We ran LDA on Co3NiMn4 (Im-3m) and found that its net magnetic moment μ is 1.96 Bohr magnetons per atom.
We ran TM on HfMoV4 (F-43m) and found that its volume per atom is 15.0 A^3/atom.
We ran optB88-vdW on Cs2Zn2AsP (C2/m) and found that its electron band mass is 0.07 mₑ.
When BaPtInSn2 (Imm2) is calculated with PET-OMAD-S (machine-learned potential), the lowest optical-branch frequency at the BZ center (negative for an imaginary mode) is 48.84 cm⁻¹.
When MgLaScCd (F-43m) (+2% strain along [100], no Poisson relaxation) is calculated with PBEsol (remark: without LO-TO splitting), the highest phonon wavenumber at q = 0 (without LO–TO splitting) is 215 cm⁻¹.
When AlInO2Cl2 (Pmm2) is calculated with LDA (remark: without LO-TO splitting), the highest phonon wavenumber at q = 0 (without LO–TO splitting) is 737 cm⁻¹.
When ordered PtS0.5Se1.5 (P-3m1) is calculated with r2SCAN+rVV10 (remark: without LO-TO splitting), the highest phonon wavenumber at q = 0 (without LO–TO splitting) is 323 cm⁻¹.
When Pt2Cd (P-3m1) is calculated with PBEsol, the ρ(300 K) is 6.0 μΩ-cm.
We ran WC on CaGeTe2 (P4/mmm) and found that its electron band mass is 0.11 mₑ.
We ran SevenNet-0 (machine-learned potential) on Ca4H6BrCl (C2/m) (ε_biax = +0.75% in the (010) plane) and found that its volume per atom is 14.8 A^3/atom.
We ran PBEsol on CaIrRhO6 (P312) and found that its ρ_calc is 6.347 g/cm³, its mean nearest-neighbour distance is 1.980 angstrom, its a-axis lattice constant is 5.194 angstrom, its c is 4.829 angstrom and its mean distance d_avg of the 6 nearest atoms from the Ca site is 2.368 angstrom.
We ran r2SCAN on vanadium(III) sulfide (R-3c) (pressure: 2 GPa) and found that its volume per atom is 15.3 A^3/atom.
When ZrNi2Cu (I-4m2) is calculated with EAM (force field), the GH is 29.14 GPa, the E_VRH is 80.98 GPa, the elastic stiffness c11 is 136.0 GPa, the elastic stiffness c12 is 125.9 GPa, the elastic stiffness c13 is 105.8 GPa and the elastic stiffness c33 is 152.7 GPa.
We ran PBEsol on GaAl3N3As (Pm) and found that its volume per atom is 13.2 A^3/atom.
We ran PBEsol on V2CO (R3m) and found that its lowest optical-branch frequency at the BZ center (negative for an imaginary mode) is 240.5 cm⁻¹, its phonon resistivity ρph perpendicular to c at room temperature is 44.69 μΩ-cm, its 300 K lattice-scattering resistivity along c is 79.09 μΩ-cm, its electron-phonon coupling parameter is 1.183 and its electron mean free path λ (300 K) is 1.569 nm.
When In4N3As (Pmm2) is calculated with PET-OMAD-S (machine-learned potential), the volume per atom is 18.0 A^3/atom.
We ran optB88-vdW on Hf2ZrTiS4Se4 (C2/m) and found that its volume per atom is 23.4 A^3/atom.
We ran HSE06 on Al3NP2 (P3m1) (ε_biax = -3% in the (0001) plane) and found that its calculated band-gap energy is 0.65 eV.
We ran r2SCAN+rVV10 on Sb4Se4TeS (P2/m) (remark: doubtful: the gap is so narrow that the bands may be inverted) and found that its harmonic mean of the directional hole effective masses is 0.182 mₑ.
When BaZnSi3 (I4mm) is calculated with HSE06, the heat of formation is -0.17 eV atom⁻¹.
We ran PBEsol on Rb2HfCl2I4 (C2/m) (under uniaxial strain of -1% in the [100] direction) (remark: without LO-TO splitting) and found that its highest phonon wavenumber at q = 0 (without LO–TO splitting) is 292 cm⁻¹.
When EuLaZn3In (P3m1) is calculated with MACE-MPA-0 (machine-learned potential), the lowest optical-branch frequency at the BZ center (negative for an imaginary mode) is 36.89 cm⁻¹.
We ran HSE06+D3(BJ) on MgTl2S4 (R-3m) and found that its heat of formation is -0.69 eV atom⁻¹.
We ran PBEsol on Sc3Pd2Ni (P4/mmm) and found that its volume per atom is 16.7 A^3/atom.
When Y6Si3Te2S (C2/m) is calculated with r2SCAN, the heat of formation is -1.34 eV atom⁻¹.
When Cd2SSe (I41/amd) (+0.75% biaxial strain in the (001) plane) is calculated with PBEsol, the electronic density of states near the Fermi level (within about 0.2 eV) is 0.234 states/eV per atom, the E_strained − E_unstrained is 1.027 meV/atom and the direction-averaged in-plane stress σip (positive for tension) is 1.014 GPa.
When TiTaAl2 (Cmmm) is calculated with rev-vdW-DF2 (remark: doubtful: it includes the strain energy of another functional's geometry), the heat of formation is -0.31 eV atom⁻¹.
When Na2ZnSiSe4 (I-42m) is calculated with PBEsol+D4, the elastic stiffness c13 is 15.11 GPa, the elastic stiffness c33 is 101.5 GPa, the elastic stiffness c44 is 17.09 GPa and the Voigt-Reuss-Hill Poisson ratio ν_VRH is 0.282.
We ran PET-OMAD-S (machine-learned potential) on WZ indium phosphide and found that its bulk elastic modulus is 64 GPa. In the lab, InP (F-43m) shows a bulk modulus of 71 GPa (from measured elastic constants).
We ran vdW-DF3-opt1 on Zr2MoPd (P4/mmm) and found that its heat of formation is -0.44 eV atom⁻¹.
We ran r2SCAN on ordered In0.75Ga0.25Sb (I-42m) and found that its volume per atom is 33.5 A^3/atom.
When ZrWGeSi3 (P4mm) (fixed TaWGeSi3 cell) is calculated with PBEsol, the electronic density of states near the Fermi level (within about 0.2 eV) is 0.309 states/eV per atom, the Drude plasma energy ħω_p averaged over directions is 4.618 eV, the bare in-plane plasma frequency ωp,ab is 4.967 eV, the intraband plasma frequency ωp (E ∥ c) is 3.826 eV, the direction-averaged ρλ is 15.16 10⁻¹⁶ Ω m² and the bulk resistivity × MFP, basal plane is 13.43 10⁻¹⁶ Ω m².